{"formula": "BiAsOS2", "sg": "Ima2", "xc": "GGA-PBEsol", "remark": "without LO-TO splitting", "highest zone-center phonon frequency [cm⁻¹]": 428}
{"formula": "HfCo2Si2", "sg": "I4/mmm", "case": "under biaxial strain of -0.75% in the (100) plane", "xc": "CHGNet 0.3.0 (machine-learned potential)", "remark": "without LO-TO splitting", "highest zone-center phonon frequency [cm⁻¹]": 396}
{"formula": "CaF2", "sg": "P42/mnm", "xc": "GGA-PBEsol", "remark": "without LO-TO splitting", "highest zone-center phonon frequency [cm⁻¹]": 427, "experiment": "CaF2 (fluorite, Fm-3m): highest zone-centre phonon = 320 cm⁻¹ (Raman spectroscopy)"}
{"formula": "Sc2PN", "sg": "P4/mmm", "xc": "optB88-vdW", "remark": "without LO-TO splitting", "highest zone-center phonon frequency [cm⁻¹]": 443}